DFT results

Formula & Symmetry & Case & Functional & Remark & Result & lab value \\
\hline
rhombohedral W-Ag compound WAg$_{5}$ & R32, #155 & - & DFT-PBEsol & - & lowest optical phonon at the zone centre (negative if imaginary) 65.08 cm⁻¹ & - \\
3R-molybdenum(IV) selenide & - & under uniaxial strain of -1.6% in the [0001] direction & r2SCAN+D3(BJ) & - & lowest optical phonon at the zone centre (negative if imaginary) 171.8 cm⁻¹; mean lattice thermal conductivity at 300 K 33.27 W/(m K); lattice thermal conductivity across the c axis at 300 K 47.44 W/(m K); lattice thermal conductivity along the c axis at 300 K 4.934 W/(m K); mean lattice thermal conductivity at 300 K with a single isotope of each element 36.48 W/(m K) & unstrained MoSe2 (P63/mmc): thermal conductivity 2.5 W/(m K) (along c, 295 K, time-domain thermoreflectance), thermal conductivity 30 W/(m K) (in the basal plane, 295 K, frequency-domain magneto-optical Kerr effect) \\
trigonal Cd$_{2}$Mg$_{2}$SSe$_{3}$ & P3m1, #156 & - & DFT-HSE06 & without LO-TO splitting & highest zone-center phonon frequency 355 cm-1 & - \\
orthorhombic BrF$_{5}$ (bromine(V) fluoride) & Cmc2$_{1}$, #36 & pressurized to 1.5 GPa & HISS & - & computed smallest direct gap 6.013 eV & - \\